Calculated properties

According to PBE+D3(BJ), Mo4S3Se3Te2 (space group Pm) (-2% biaxial strain in the (001) plane) has a lattice constant a of 5.554 Å, a lattice constant b of 3.217 Å, a lattice constant c of 12.88 Å, a density of 7.016 g/cm³, a mean distance to the nearest neighbour of 2.474 Å and a shortest distance from Te to its first shell of neighbours of 2.695 Å.
At the DFT (LDA) level, ε-gallium telluride shows a volume of 29 Å³ per atom. In the lab, GaTe (C2/m) shows a volume of 29.94 Å³/atom (diffraction).
According to SevenNet-l3i5 (machine-learned potential), Ga5AlN6 (space group Cm) (remark: without LO-TO splitting) has a highest zone-center phonon of 698 cm⁻¹.
At the DFT-PBE level, Ag2Cu2OS (space group Cmm2) (-1% axial strain in the [100] direction) shows a hole mass (harmonic mean over directions) of 0.378 m_e, an energy relative to the unstrained cell of 0.144 meV/atom and a uniaxial stress, positive in tension of -0.198 GPa.